DFT results

Calculations on stannite InZn<sub>2</sub>CuSe<sub>4</sub> with DFT-r2SCAN yield an average volume per atom of 23.6 Å³/atom.

Calculations on orthorhombic V<sub>2</sub>TiC (Cmcm, #63) with DFT-PBEsol yield an average volume per atom of 11.2 Å³/atom.

With DFT-r2SCAN, we obtain for SrPd2Sb2 (P4/nmm) an average volume per atom of 23.5 Å³/atom.

Calculations on Cu4MnTe4 (I-42m) with DFT-r2SCAN yield an average volume per atom of 23.3 Å³/atom.

With DFT-r2SCAN, we obtain for monoclinic V<sub>2</sub>LiF<sub>7</sub> (C2/c, #15) an average volume per atom of 11.2 Å³/atom.

Calculations on orthorhombic Zn<sub>2</sub>BaO<sub>3</sub> (Immm, #71) with DFT-r2SCAN yield an average volume per atom of 13.3 Å³/atom.

With DFT-r2SCAN, we obtain for monoclinic RhNi<sub>3</sub>Si<sub>4</sub> (Pm, #6) an average volume per atom of 12.4 Å³/atom.

With DFT-r2SCAN, we obtain for tetragonal Sn<sub>2</sub>MnO<sub>6</sub> (P4<sub>2</sub>/mnm, #136) an average volume per atom of 11.1 Å³/atom.

Measurements on TlBr2 (Pnna) find a volume of 36.14 Å³/atom (diffraction). With DFT-HSE06, we obtain for TlBr2 (Pnna) an average volume per atom of 39.6 Å³/atom.

With r2SCAN+U, we obtain for rhombohedral NiAsO<sub>3</sub> (R3, #146) an average volume per atom of 10.3 Å³/atom.

As measured, Sc3Co2Ge3 (Cmcm) has a volume of 16.76 Å³/atom (diffraction). Calculations on Sc3Co2Ge3 (Cmcm) with r2SCAN+rVV10 yield an average volume per atom of 16.3 Å³/atom.

Calculations on cubic Al<sub>2</sub>CoO<sub>4</sub> (Fd-3m, #227) with DFT-HSE06 yield an average volume per atom of 9.5 Å³/atom.